DFT results

r²SCAN gives cubic Ca6AlSnO2 (Fm-3m) (remark: doubtful) a density of states within about 0.2 eV of the Fermi level of 0.566 states/eV per atom.

r²SCAN predicts that monoclinic PtPdSi2 (P21/m) (-3% isotropic strain within the (100) plane) has a density of states within about 0.2 eV of the Fermi level of 0.239 states/eV per atom, an energy relative to the unstrained cell of 25.54 meV/atom and a mean in-plane stress, positive in tension of -8.884 GPa.

GAM predicts that tetragonal CdSnTe2 (P4/mmm) (lattice fixed to that of PbSnTe2) has a density of states within about 0.2 eV of the Fermi level of 0.312 states/eV per atom, a mean Fermi velocity of 4.522 10⁵ m/s, a shear modulus (Hill average) of 12.51 GPa, a Young's modulus (Hill average) of 30.75 GPa, an elastic constant C11 of 36.92 GPa and an elastic constant C12 of 8.04 GPa.

HSE06 predicts that trigonal SrScAg2Ga2 (P-3m1) has a density of states within about 0.2 eV of the Fermi level of 0.372 states/eV per atom, a shear modulus (Hill average) of 36.32 GPa, a Young's modulus (Hill average) of 90.28 GPa, an elastic constant C11 of 146.7 GPa, an elastic constant C12 of 47.31 GPa and an elastic constant C13 of 17.32 GPa.

HSE06 gives orthorhombic Ge3Se2S (Amm2) (+1.6% (001) biaxial strain, out-of-plane dimension fixed) a density of states within about 0.2 eV of the Fermi level of 0.038 states/eV per atom.

r²SCAN gives tetragonal LuYTl6 (P4/mmm) a density of states within about 0.2 eV of the Fermi level of 0.453 states/eV per atom.

PBEsol predicts that Heusler NbCo2Al (Fm-3m) has a density of states within about 0.2 eV of the Fermi level of 0.377 states/eV per atom, a mean Fermi velocity of 2.961 10⁵ m/s, a spin polarisation near the Fermi level of 41.80 % and a largest spin moment on one atom of 0.994 μB. In the lab, it shows an ordered moment of 0.67 μB (for Co).

r²SCAN gives trigonal CuZnO2 (P3m1) (-1% uniaxial deformation along [1-100]) a density of states within about 0.2 eV of the Fermi level of 0.658 states/eV per atom, a mean Fermi velocity of 2.230 10⁵ m/s, an energy relative to the unstrained cell of 0.317 meV/atom and a uniaxial stress, positive in tension of -0.889 GPa.

LDA gives a sheet of ZrSnSe4 a density of states within about 0.2 eV of the Fermi level of 0.225 states/eV per atom.

r²SCAN+rVV10 predicts that PtTaNbTe6 (Cm) (+3% biaxial strain in the (001) plane) has a density of states within about 0.2 eV of the Fermi level of 0.245 states/eV per atom, an energy relative to the unstrained cell of 10.29 meV/atom and a mean in-plane stress, positive in tension of 1.896 GPa.

mBEEF gives hexagonal FeCuSi (P63/mmc) (remark: not the ground state) a density of states within about 0.2 eV of the Fermi level of 0.696 states/eV per atom, a spin polarisation near the Fermi level of -55.43 % and a largest spin moment on one atom of 1.987 μB.

HSE06 gives LiMgPtPb (F-43m) a density of states within about 0.2 eV of the Fermi level of 0.236 states/eV per atom, a mean Fermi velocity of 11.04 10⁵ m/s, a shear modulus (Hill average) of 32.61 GPa, a Young's modulus (Hill average) of 86.07 GPa, an elastic constant C11 of 99.12 GPa and an elastic constant C12 of 69.73 GPa.

r²SCAN+SOC predicts that tetragonal PtPdGeSi (P4mm) has a density of states within about 0.2 eV of the Fermi level of 0.179 states/eV per atom.

HSE06 gives tetragonal In8Al (I4/mmm) (remark: doubtful) a density of states within about 0.2 eV of the Fermi level of 0.451 states/eV per atom.

r²SCAN gives tetragonal Pb2SeS (P-4m2) (lattice fixed to that of Hg2SeS) a density of states within about 0.2 eV of the Fermi level of 0.190 states/eV per atom and a mean Fermi velocity of 4.171 10⁵ m/s.

r²SCAN predicts that trigonal Ti2MoSe2Te4 (P3m1) (lattice fixed to that of Ta2MoSe2Te4) has a density of states within about 0.2 eV of the Fermi level of 0.265 states/eV per atom.

LDA predicts that trigonal RuCu3Al6 (P3m1) ([1-100]–[0001] shear strain: +3.6%) has a density of states within about 0.2 eV of the Fermi level of 0.206 states/eV per atom.

r²SCAN+D3(BJ) gives trigonal Hf3SSeTe4 (P3m1) (-1.6% isotropic strain within the (0001) plane) a density of states within about 0.2 eV of the Fermi level of 0.179 states/eV per atom, an energy relative to the unstrained cell of 5.257 meV/atom and a mean in-plane stress, positive in tension of -1.679 GPa.

PBEsol gives tetragonal Pd6SbTe2 (I4mm) (-0.5% isotropic strain within the (001) plane) a density of states within about 0.2 eV of the Fermi level of 0.605 states/eV per atom, an energy relative to the unstrained cell of 0.434 meV/atom and a mean in-plane stress, positive in tension of -0.446 GPa.

HSE06 gives rhombohedral W2PtAl3 (R-3m) (lattice fixed to that of Ta2PtAl3) a density of states within about 0.2 eV of the Fermi level of 0.357 states/eV per atom.

r²SCAN gives TiPt4Cu (F-43m) a density of states within about 0.2 eV of the Fermi level of 0.524 states/eV per atom.

LDA+SOC gives monoclinic Pt4NiCu5 (C2/m) a density of states within about 0.2 eV of the Fermi level of 0.991 states/eV per atom and a largest spin moment on one atom of 0.018 μB.